DFT results

With DFT (r2SCAN), we obtain for Ta<sub>2</sub>MgN<sub>3</sub>(21-30) [P6<sub>3</sub>/mcm, hexagonal] a surface energy γ of 2.54 J/m^2.
Calculations on OsBa<sub>2</sub>O<sub>5</sub> [Pnma, orthorhombic] (non-spin-polarized) with DFT (r2SCAN) yield a K<sub>0</sub> of 96 GPa.
With the Boltzmann equation for a metal (on r2SCAN's electron-phonon coupling, with PBEsol's spin-orbit correction), we obtain for HfZrN2 [P63/mmc] (spin-orbit: if heavy) a resistivity due to electron-phonon scattering at room temperature of 39.04 μΩ·cm, a minimum over directions of the phonon-limited resistivity ρ at room temperature (r2SCAN, with SOC correction if any) of 22.89 μΩ·cm, a ratio of worst-direction to best-direction resistivity in r2SCAN, after any SOC correction of 2.63, an electron mean free path λ at room temperature (r2SCAN, with any SOC correction) of 23.1 nm, an electron Drude lifetime τ<sub>D</sub> at room temperature from r2SCAN, with spin–orbit correction if any of 44.6 fs and a line resistivity at 8 nm linewidth and 300 K (square cross-section, r2SCAN with any spin-orbit coupling correction) of 56.1 μΩ·cm.
With hybrid DFT (HSE06), we obtain for TiRa<sub>2</sub>Si<sub>2</sub>O<sub>8</sub> [P4bm, tetragonal] (temperature: 300) a c-axis lattice thermal conductivity at room temperature from the Boltzmann transport equation with HSE06 of 0.99 W/m·K.
With hybrid DFT (HSE06), we obtain for Ga<sub>4</sub>O<sub>2</sub>F<sub>10</sub> [C2/m, monoclinic] a calculated minimum vertical gap between the valence and conduction bands of 4.53 eV.
With DFT (r2SCAN), we obtain for Ca<sub>2</sub>SrBa<sub>2</sub>Ge<sub>2</sub>N<sub>6</sub>(11-1) [C2/c, monoclinic] (remark: may be polar) a surface energy γ of 1.19 J/m^2.
With DFT (r2SCAN), we obtain for Ni<sub>3</sub>MgO<sub>7</sub>(0001) [R-3c, rhombohedral] (non-spin-polarized) a surface energy γ of 0.32 J/m^2.
Calculations on Ga<sub>13</sub>TlTe<sub>20</sub> [R3, rhombohedral] (temperature: 300) with r2SCAN+rVV10 yield a phonon thermal conductivity κ<sub>ph</sub> in the direction where it is highest, from the Boltzmann equation with r2SCAN at room temperature of 0.83 W/m·K, an isotropic average of the lattice thermal conductivity tensor at room temperature without isotopic disorder (phonon Boltzmann equation, r2SCAN meta-GGA) of 0.60 W/m·K, a four-phonon scattering rate of heat-carrying phonons normalized to their total rate at room temperature (Boltzmann equation, r2SCAN functional) of 15.2 %, a phonon mean free path at 50% cumulative lattice thermal conductivity at room temperature (BTE, r2SCAN) of 53.1 nm, a lattice thermal conductivity along the a axis at room temperature from the Boltzmann transport equation with r2SCAN of 0.49 W/m·K and a b-axis lattice thermal conductivity at room temperature from the Boltzmann transport equation with r2SCAN of 0.49 W/m·K.
With hybrid DFT (HSE06), we obtain for KTaO3 [Pm-3m] a calculated minimum vertical gap between the valence and conduction bands of 4.23 eV. As measured, it has a smallest direct gap of 4.15 eV (295 K, spectroscopic ellipsometry).
With G0W0 from r2SCAN, we obtain for InBiRbF<sub>6</sub> [F-43m, cubic] a G0W0 band narrowing at the Fermi level (r2SCAN starting point) of -1 %, a width of the occupied bands in r²SCAN-based single-shot GW of 0.61 eV and a quasiparticle residue Z<sub>F</sub> at the Fermi surface in G₀W₀ starting from r2SCAN of 0.53.
Calculations on Sc<sub>2</sub>Nd<sub>2</sub>BaLi<sub>2</sub>Te<sub>6</sub> [R-3m, rhombohedral] with DFT (r2SCAN) yield a formation energy of -1.48 eV/atom.
Calculations on mercury beryllium telluride (HgBeTe2) [I-42d] (carriers: both) with hybrid DFT (HSE06) yield a HSE06 electron effective mass along the lightest direction of 0.16 m_e, a HSE06 conduction-band effective mass in the heavy-mass direction of 0.30 m_e, a HSE06 electron DOS mass of 0.20 m_e, an assured HSE06 electron DOS effective mass of 0.15 m_e, a HSE06 Fermi surface complexity factor for electrons of 1 and an assured electron complexity factor (HSE06) of 0.9.